With HSE06+D3, we obtain for CuAs2O4 (space group P42/mbc) a net magnetization of 0.14 μ_B/atom. Experiment gives CuAs2O4 (P42/mbc) a saturation moment per atom of 0.15 μB (tetragonal trippkeite (schafarzikite type), 1.85 K, SQUID magnetization).

With RPBE, we obtain for perovskite BaZrS<sub>3</sub> (space group Pnma, no. 62) a mean atomic volume of 26.0 Å³ per atom.

With optB86b-vdW, we obtain for orthorhombic SbSeI (space group Pnma, no. 62) an a of 8.725 Å, a b of 4.138 Å and a lattice constant c of 10.532 Å. Experimentally, SbSeI (Pnma) has a = 8.708, b = 4.131, c = 10.422 Å (on the paper's own axes).

Calculations on HgIn2Te4 (space group I-42m) (on the r2SCAN+rVV10 structure) with G0W0 and the Wannier-Mott model, for the lowest exciton, which may be dark or indirect (remark: with the binding by the Wannier–Mott model) yield a calculated E<sub>g</sub>,opt of 1.33 eV. Experiment gives HgIn2Te4 (I-42m) a band gap of 0.9 eV (defect stannite, single crystal, 300 K, direct, E perpendicular to c, electroreflectance).

With r2SCAN with independent particles and HSE06's gap, where absorption reaches 1 per μm, we obtain for orthorhombic CsB<sub>3</sub>O<sub>5</sub> (space group P2<sub>1</sub>2<sub>1</sub>2<sub>1</sub>, no. 19) (at the r2SCAN geometry) a calculated E<sub>g</sub>,opt of 7.82 eV. When it is measured, the optical gap is 7.42 eV (absorption edge).

Calculations on hexagonal close-packed Tl with LAK yield a longitudinal sound velocity of 1.66 km/s, a speed of sound (shear) of 0.711 km/s and a Debye temperature T<sub>D</sub> of 71.4 K. Experiment gives it a longitudinal speed of sound of 1630 m/s (293 K), a transverse speed of sound of 480 m/s and a Debye temperature of 78.5 K (calorimetric, low-temperature limit).

With LAK, we obtain for body-centered tetragonal In an a of 3.308 Å and a lattice constant c of 5.316 Å. When In (I4/mmm) is measured, a = 3.253, c = 4.947 Å (In type, tI2, 298 K).

Calculations on rock-salt LiCl (space group Fm-3m) with AM05 (remark: without LO-TO splitting) yield a maximum zone-center phonon frequency (no LO-TO splitting) of 182 1/cm. When LiCl (Fm-3m) is measured, the highest zone-centre phonon is 201 cm⁻¹ (film, far-infrared transmission).